With optPBE-vdW, we obtain for ordered MgGe0.5Si0.5N2 in I-4 (remark: doubtful) a hole mass (harmonic mean over directions) of 1.405 m_e.
With DSH, we obtain for GaVO4 in I-4 an onset of strong absorption (10 per μm) of 8.123 eV, a reflectance at 589 nm of 4.862 %, a refractive index at 589 nm of 1.566, an extinction coefficient at 589 nm of 0.000, a refractive index at 193 nm of 1.771 and an extinction coefficient at 193 nm of 0.000.
With PBEsol, we obtain for Ta2Pd5Ir5 in P2/c (2 + 2 superlattice) a density of states within about 0.4 eV of the Fermi level of 0.729 states/eV per atom.
With rSCAN, we obtain for bcc elemental silver a calculated band gap of 0.00 eV. Experimentally, Ag (Fm-3m) has a band gap of 0 eV (a metal, no gap).
With PBEsol, we obtain for CaLaTeSe in P4/mmm (1 + 1 superlattice) a density of states within about 0.4 eV of the Fermi level of 0.393 states/eV per atom and a highest zone-centre vibration of the computed cell of 223.7 cm⁻¹.
Calculations on Ni6CuAu in P2/m (1 + 1 superlattice) with PBEsol yield a density of states within about 0.4 eV of the Fermi level of 1.439 states/eV per atom, a spin polarisation near the Fermi level of -54.31 % and a largest spin moment on one atom of 0.545 μB.
With HSE06+D3(BJ), we obtain for a free-standing 2D crystal of Ni2AsSe2 (two layers, parallel, Se over Se) a density of states within about 0.2 eV of the Fermi level of 0.286 states/eV per atom.
With PBEsol, we obtain for ScAlSb2 in P63mc a formation energy of -0.31 eV/atom.
With PBEsol, we obtain for KAgBr2 in Pmmn (2 + 2 superlattice) (remark: doubtful) a hole mass (harmonic mean over directions) of 1.178 m_e.
With PBEsol, we obtain for Ba4Pt2CuAu in R3m (2 + 2 superlattice) a calculated band gap of 0.00 eV.
Calculations on alpha-TiAu with LDA yield a calculated band gap of 0.00 eV.
With HSE06, we obtain for LiCuGeSe3 in P1 (2 + 2 superlattice) a calculated band gap of 1.08 eV.
With r2SCAN, we obtain for RuPtCuAl3 in Cmmm (2 + 2 superlattice) a formation energy of -0.73 eV/atom.
With WC, we obtain for ordered KAu2As0.5P0.5 in Pc (2 + 2 superlattice) a calculated band gap of 0.70 eV.
Calculations on Ga4PN2Sb in I-4 with PBEsol yield a calculated band gap of 0.31 eV.
With r2SCAN-L, we obtain for Sr4CdInSi2 in Pmm2 (1 + 1 superlattice) a formation energy of -0.42 eV/atom.
With r2SCAN, we obtain for CaPt2Sb2 in P4/nmm a formation energy of -0.77 eV/atom.
Calculations on PrNi2In in Pmma with SevenNet-l3i5 (machine-learned potential) yield a formation energy of -0.41 eV/atom.
With r2SCAN, we obtain for CrWB8 in Pmn21 (2 + 2 superlattice) a mean distance from W to its 12 nearest neighbours of 2.263 Å.
With PBEsol, we obtain for ordered ZrIn0.5Ga0.5 in Cmmm a formation energy of -0.44 eV/atom.
With PET-OMat-S (machine-learned potential), we obtain for La2Pd4Sb2AsP in P-4m2 (1 + 1 superlattice) a formation energy of -0.94 eV/atom.
Calculations on Sr2MnZnO2Se2 in P3m1 with rSCAN yield a magnetic moment of 0.62 μB/atom.
With PET-MAD-S 1.6+D3(BJ) (machine-learned potential), we obtain for Rb2HfF4Br2 in C2/m an elastic Debye temperature of 156.2 K.
Calculations on RbHTe in P21/m with TM yield an electron effective mass of 0.65 m_e.
Calculations on Sr2MnZnO2S2 in P3m1 with TM yield a volume of 19.4 Å³/atom.
With HSE06, we obtain for BeMgCdSSe2 in Pmm2 (1 + 1 superlattice) a formation energy of -0.99 eV/atom.
With r2SCAN, we obtain for ordered Hf0.5Zr0.5In3 in I4mm (1 + 1 superlattice) a density of states within about 0.4 eV of the Fermi level of 0.289 states/eV per atom.
Calculations on La2CoNiCu2Si4 in P4mm (1 + 1 superlattice) with r2SCAN yield a volume of 16.5 Å³/atom.
Calculations on YPt2Pb in P63/mmc with r2SCAN yield a lattice constant a of 4.639 Å, a lattice constant c of 9.046 Å, a density of 13.52 g/cm³, a mean distance to the nearest neighbour of 2.865 Å and a mean distance from Pb to its 6 nearest neighbours of 2.811 Å.
With r2SCAN+rVV10, we obtain for TlF (thallous fluoride) in Cmcm a lattice constant a of 3.614 Å, a lattice constant b of 12.96 Å, a lattice constant c of 3.699 Å, a density of 8.565 g/cm³, a mean distance to the nearest neighbour of 2.436 Å and a mean distance from Tl to its 5 nearest neighbours of 2.639 Å. When TlF (Pbcm) is measured, the density is 8.23 g/cm³ (277 K).
With PBEsol+SOC, we obtain for UPS in P4/nmm (remark: doubtful) a magnetic moment of 0.43 μB/atom. In the lab, it shows a saturation moment per atom of 0.3433 μB (single crystal, 20 K, vibrating-sample magnetometry).
With PBEsol+DMFT, we obtain for Ti2Ni in I4/mmm a largest lasting moment of a d shell in the paramagnet of 0.110 μB, a largest instantaneous moment of a d shell of 1.658 μB and a mass enhancement of the quasiparticles of 1.247.